First-principles data

Crystal  Space group  Method  Remark  Result  experiment
orthorhombic Ta2NbIr  Ama2  r2SCAN  -  λep 0.262; conduction-electron mean free path at 300 K 9.145 nm  -
tetragonal CaGa3Al4  P4/mmm  r²SCAN+D4  -  cell volume per atom 19.2 Å³ per atom  -
CaO  P63/mmc  LDA  without LO-TO splitting  highest phonon wavenumber at q = 0 (without LO–TO splitting) 399 cm-1  CaO (Fm-3m): highest zone-centre phonon = 311 cm⁻¹
orthorhombic PbZn3Se2Te2  Amm2  DD-r²SCANH  -  computed band gap Eg 1.72 eV  -
triclinic Ca2SnGeCl8  P-1  r²SCAN+rVV10  -  ρ 2.791 g/cm³; mean NN distance 2.714 angstrom; a 7.040 angstrom; b-axis lattice constant 7.062 angstrom; c-axis lattice parameter 8.124 angstrom; average distance from Sn to its 6 nearest neighbors 2.837 angstrom  -
monoclinic Si2Se3O  C2  PBEsol  -  K0 25 GPa  -
triclinic ZnCdAl2Cl8  P1  r²SCAN+D3(BJ)  -  cell volume per atom 26.2 Å³ per atom  -
CaVMnP2  I-4m2  r2SCAN  doubtful: it relaxed to a cell whose proportions differ from the given one's by over 8%  formation enthalpy -0.95 eV per atom  -